Computed values

* gas-phase reaction GeCl3 → GeCl2 + Cl: a collision-limit estimate on ωB97M-V//PBE0-D3(BJ) (remark: not checked against measurements) log10 of the upper-bound first-order rate constant (s⁻¹) in the high-pressure limit at 200 °C -4.1, log10 of the upper-bound first-order rate constant (s⁻¹) in the high-pressure limit at 300 °C -0.6, log10 of the upper-bound first-order rate constant (s⁻¹) in the high-pressure limit at 400 °C 1.9
* complex of one oxygen vacancy and 2 hydrogen atoms near the a-HfO2/a-InGa3Zn2O8 interface, 0.1 Å from interface 2 on the amorphous HfO2 side: HISS (remark: one site in one model; shallow levels aren't counted; the passivant doesn't stay bonded at the defect; includes a wider rearrangement of the stack) lowest-formation-energy charge state with the Fermi level at the valence band edge of amorphous InGa3Zn2O8 4 e, equilibrium defect charge in the n-type limit, EF = EC of amorphous InGa3Zn2O8 2 e
* MgCp2 adsorbed on Si(100)-(2×1), with one OH and one H on each dimer, and every OH on the same side of the row, molecularly adsorbed at 0.85 per nm²: r2SCAN+rVV10 net atoms-in-molecules (Bader) charge on the adsorbate 0.06 e, VL shift upon adsorption 0.51 eV
* hexagonal germanium(IV) oxide, interstitial Mo atom: r2SCAN with HSE06 band edges (remark: a lower state may be missing; less sure for a partly filled d or f shell; an unsure finite-size correction; the host's gap may be too narrow) double donor level (+/2+) above Ev 3.33 eV, double donor level (+/2+) below Ec 2.15 eV
* fragmentation of surface-bound SiClN(C(CH3)(NCH(CH3)2))(CH(CH3)2) into the adsorbates N,N'-diisopropylacetamidinate and SiCl on the cobalt/silicon-terminated (100) face of CoSi, iPr-amd: N,N'-diisopropylacetamidinate: optB88-vdW//rev-vdW-DF2 (remark: the same calculation in rev-vdW-DF2 missed its lab check) activation barrier relative to the adsorbed reactant 0.10 eV
* hydroxylated monoclinic ZrO2(-111), with 4.5 bridging OH per nm², surface Zr atom (bonded to 6 O, and to Cl of the adsorbate; 1.6 Å below the adsorbate-free surface's top heavy atom) beside the adsorbed product of the step O-HfCl3* + H2O → O-HfCl2(OH)* + HCl (earlier: HfCl4 binds at O-H and loses Cl as HCl), coverage 0.75 per nm²: r2SCAN on r2SCAN+rVV10 geometries (remark: the product may have lower forms) ground-state QTAIM charge of Zr 2.63 e, Bader charge of Zr with the core hole (hole charge included) 2.69 e
* 4H-carborundum (space group P63mc), interstitial Fe atom, minimum-energy configuration at every charge state: hybrid DFT (HSE06) (remark: not checked against measurements) ε(+2/+1) − E_VBM at ΔV/V = -1.5% (hydrostatic) 1.025 eV, ε(+2/+1) − E_VBM at ΔV/V = +1.5% (hydrostatic) 0.839 eV, CTL (+2/+1) referenced to the valence band edge, -2% in-plane biaxial strain on (001) 1.046 eV, CTL (+2/+1) referenced to the valence band edge, +2% in-plane biaxial strain on (001) 0.646 eV, ε(+2/+1) − E_VBM under [100] uniaxial stress at -1% strain 0.900 eV, ε(+2/+1) − E_VBM under [100] uniaxial stress at +1% strain 0.855 eV
* pair of neutral Ti and Lu atoms in vacuum, lowest-energy state found, with respect to the isolated atoms: scalar-relativistic Hartree-Fock (remark: not checked against measurements) pair potential V(r) at r = 0.3 Å 8795.6 eV, pair potential V(r) at r = 0.35 Å 5852.0 eV, pair potential V(r) at r = 0.4 Å 3989.5 eV, pair potential V(r) at r = 0.45 Å 2767.0 eV, pair potential V(r) at r = 0.5 Å 1968.4 eV, pair potential V(r) at r = 0.6 Å 1070.1 eV
* alpha-aluminum(III) oxide, O–O defect pair (O_i–O_i), charge -1, spin 1/2, about C1 symmetry, nucleus: O with 3 Al at 1.85 to 1.91 Å and 1 O at 1.90 Å, part of the defect and with the most spin: PBEsol on HSE06 geometries (remark: this charge is never the stable one) isotropic hyperfine parameter a for ¹⁷O -28.4 MHz, anisotropic part b of the ¹⁷O hyperfine interaction (A∥ = a_iso + 2b) -75.2 MHz, eQV_zz/h at the ¹⁷O nucleus -6.19 MHz, spin-up minus spin-down electron count in the atom's Voronoi cell 0.436 electrons
* gas-phase reaction Hf(OMe)4(NHMe2) → Hf(OMe)4 + HNMe2: ωB97M(2)//PBE0-D3(BJ) (remark: not checked against measurements) enthalpy of bond dissociation at 298 K 78.8 kJ/mol
* free-standing (0001) film of 4 cation layers cut from hexagonal (P-3m1) La2O3, 3.9 × 3.9 × 6.1 Å cell setting, bare surfaces, lateral lattice parameters relaxed, areas from the unrelaxed slab: HSE06 on r2SCAN+rVV10 geometries (remark: not checked against measurements; the k-mesh can miss a band edge) ionisation energy (mean of both faces) 6.69 eV, mean of the top- and bottom-surface EAs 1.06 eV, calculated energy gap (counting any surface states) 5.61 eV
* monoclinic hafnium(IV) oxide, Mn replacing Hf, charge +2, spin 5/2, about C1 symmetry, nucleus: O with 3 Hf at 2.05 to 2.12 Å, 5.23 Å from the atom with the most spin: hybrid DFT (HSE06) principal component of A(¹⁷O) with the smallest absolute value 0.36 MHz, intermediate-magnitude principal value of the ¹⁷O hyperfine tensor 0.45 MHz, ¹⁷O HFC principal value Aii (greatest in magnitude) -8.86 MHz, core spin-polarisation contribution to A_iso(¹⁷O) 2.57 MHz
* CsCl-type NiAl(110) / about 10 Å of melt-quenched Ti3SiN4 / CsCl-type NiAl(110) junction, mean over 3 small models, layers listed bottom up, close-packed rows aligned: r2SCAN + Landauer transport (remark: this method missed its lab check on sharp joins of pure metals; a learned potential made the glass; it has moments that may be an artifact) area-specific resistance 6.24 fΩ m²
* H_i near the a-ZrO2/a-SiO2 interface, depth of 0.8 Å in amorphous SiO2 from interface 1, 1 O neighbor(s) in charge state +1, 1 Zr neighbor(s) in charge state -1: TASK (remark: one site in one model; a metastable level in HSE06; includes a wider rearrangement of the stack; the H stays a proton, with its electrons on the stack's own atoms; not converged with the cell's size; the same calculation in HSE06 missed its lab check) (0/-1) charge transition level above the VBM of amorphous ZrO2 1.90 eV
* amorphous InGaZnO4, H atom (of a hydroxyl; nearest O at 0.986 and 1.78 Å; its O has Zn at 2.04 Å (which has 4 O), In at 2.29 Å (6 O), In at 2.45 Å (6 O)) at interstitial H (charge -1; as a hydroxyl; nearest metals Zn at 2.4 Å, Ga at 2.7 Å, In at 2.8 Å, In at 2.9 Å and Zn at 3.3 Å): DFT (r2SCAN) (remark: such values missed their lab check, which had only other elements; a learned potential made the glass; metals trap two of the electrons, and in HSE06 such forms are almost never as stable as charge +1; includes a lasting rearrangement of the glass) ²H quadrupole coupling constant C_Q 0.230 MHz, ηQ 0.04
* OH-terminated amorphous SiO2 (4.1 OH nm⁻²), reaction OH* + Hacac → acac* + H2O (Hacac = acetylacetone (enol)), surface cell area 1.45 nm²: ωB97M-V//r2SCAN+rVV10 (remark: not checked against measurements; one patch of a glass that a learned potential made; the slab has a lower form) ΔE, separated reactants → adsorbed products -0.16 eV, ΔE_rxn (separated reactants → separated products) 0.33 eV, gaseous product desorption energy 0.49 eV
* an isolated pair of neutral Na and Pb atoms, lowest electronic state found, classical scattering by the repulsive part of the potential, by centre-of-mass energy: scalar-relativistic ωB97M-V (remark: not checked against measurements) momentum transfer cross-section σmt at a collision energy of 100 eV 3.98 Å², momentum transfer cross-section σmt at a collision energy of 300 eV 2.41 Å², momentum transfer cross-section σmt at a collision energy of 1000 eV 1.22 Å², momentum transfer cross-section σmt at a collision energy of 3000 eV 0.606 Å²
* threefold-coordinated Ge atom bonded to two Ge and one O, close to the Al2O3/Ge(001) interface, 0.3 Å into the Ge from interface 2, the lower (001) face of Ge against Al2O3, total charge +1, reaction: Ge-H + H on an anion → bare Ge + H2: HISS + transition-state theory with a kT/h prefactor (remark: one path at one site in one model; not checked against measurements) common logarithm of the forward rate coefficient in s⁻¹, with zero-point correction, at 125 °C -4.9, common logarithm of the forward rate coefficient in s⁻¹, with zero-point correction, at 400 °C 2.6
* B1 magnesium monoxide, P replacing O, neutral charge state, 1 unpaired electron, defect concentration 1 × 10²⁰ cm⁻³: PBEsol (partly with r2SCAN force constants) + T-matrix and Boltzmann transport (remark: the same calculation in r2SCAN missed its lab check; leaves out scattering by the defect's spin or reorientation; the change in the bonds probably reaches beyond the atoms calculated; sensitive to a small gap between the defect's levels) lattice thermal conductivity at 300 K with a boundary scattering length of 20 nm 14.2 W/(m·K), lattice thermal conductivity at 300 K with a boundary scattering length of 100 nm 20.3 W/(m·K), lattice thermal conductivity at 300 K with a boundary scattering length of 1000 nm 25.8 W/(m·K)
* Cl on O's site in amorphous In-Ga-Zn oxide (In:Ga:Zn = 1:3:6), at an O site originally bonded to Ga at 1.85 Å, Zn at 1.96 Å, Zn at 2.05 Å, In at 2.63 Å: DFT (r2SCAN) (remark: a learned potential made the glass; not checked against measurements; one site in one model) O vacancy filling energy relative to ½Cl2 (q = 0 empty, q = +1 filled, EF at the CBM, negative if exothermic) -2.28 eV, O vacancy filling energy relative to ½Cl2 (q = +2 empty, q = +1 filled, EF at the CBM, negative if exothermic) -1.87 eV
* dissociation step *CH3CO → *CH3 + *CO on the (0001) facet of Co: optB88-vdW//rev-vdW-DF2 (remark: the same calculation in rev-vdW-DF2 missed its lab check) activation barrier relative to the adsorbed reactant 0.87 eV
* amorphous In-Ga-Zn oxide (In:Ga:Zn = 2:3:1), O atom (bonded to 3 Ga; 3.63 Å from the defect) at an O vacancy holding one H (charge +1; as H on metal; the missing O was bonded to 1 In, 2 Ga and 1 Zn; nearest metals Ga at 2.0 Å, Ga at 2.2 Å, Zn at 2.2 Å, In at 2.6 Å and Ga at 2.9 Å): HSE06 on r2SCAN geometries (remark: such values missed their lab check; a learned potential made the glass; includes a lasting rearrangement of the glass) ¹⁷O QCC (C_Q) 5.14 MHz
* PtAl (space group P213), freestanding nanowire (growth direction [111], diameter 0.42 nm), 8-atom Al4Pt4 repeat unit: PBEsol on rescaled r2SCAN geometries (remark: partly reconstructed from the ideal cut) calculated band gap energy Eg 0.40 eV; vs lab value: undoped PtAl (cubic chiral B20 (FeSi type), P213): band gap = 0 eV (metallic, no gap)
* (111) surface of iridium with 25% of its fcc hollows occupied by oxygen in a 2×2 superstructure, surface O atom (bonded to Ir, and to Si of the adsorbate; 0.8 Å above the adsorbate-free surface's top heavy atom) beside reacted SiCl4 (split into Cl3Si (on Ir and O) and Cl (on Ir)), at a coverage of 0.98/nm²: RPBE ΔSCF on r2SCAN+rVV10 geometries (remark: its lab check passed, but had no case like this; other products may be lower) O 1s core-level binding energy (CLBE, Fermi-level reference, aligned to one measured peak) 529.91 eV